Computed values

[r2SCAN+rVV10] C12H10O2S2 [#14]: electrons per atom (filled shells, S 3p) = 3.6, band centre from the valence band top (filled shells, S 3p) = -3.11 eV
[DFT (r2SCAN)] AuV4GeC2 [#187]: interband ε2 (3 eV) = 11, interband ε2 (5 eV) = 15
[DFT (r2SCAN)] Ti12NiGa3 [Pmmm]: electrons per atom (filled shells, Ti 3d) = 3.0, band centre from the Fermi level (filled shells, Ti 3d) = -1.24 eV, electrons per atom (filled shells, Ni 3d) = 8.7, band centre from the Fermi level (filled shells, Ni 3d) = -2.16 eV, electrons per atom (filled shells, Ga 4s) = 1.2, band centre from the Fermi level (filled shells, Ga 4s) = -7.00 eV
[r2SCAN shifted to the HSE06 gap] anticotunnite Li2O: refractive index at 589 nm (along a) = 1.66, refractive index at 589 nm (along b) = 1.66, refractive index at 589 nm (along c) = 1.67 [experiment: Li2O (Fm-3m): refractive index 1.644 (at 589 nm, handbook value); Li2O (cubic, Fm-3m): refractive index 1.644 (at 589 nm, 298 K)]
[r2SCAN shifted to the HSE06 gap] radium silver oxide RaAg2O4 [#88]: refractive index at long wavelengths = 2.49, electronic permittivity = 6.22, refractive index at 589 nm = 2.78, birefringence at long wavelengths = 0.399, birefringence at 589 nm = 0.528, onset of direct absorption at 1 per μm = 2.45 eV
[DFT (r2SCAN)] Cu4Ba2GeSb3 [#115]: volume = 22.7 Å³ per atom
[DFT (r2SCAN)] calcium gold aluminum silicide Ca2Au4AlSi3 [#115]: states at the Fermi level = 0.34 per eV per atom
[DFT (r2SCAN)] SnSrSiS4 [#11]: density = 3.52 g/cm³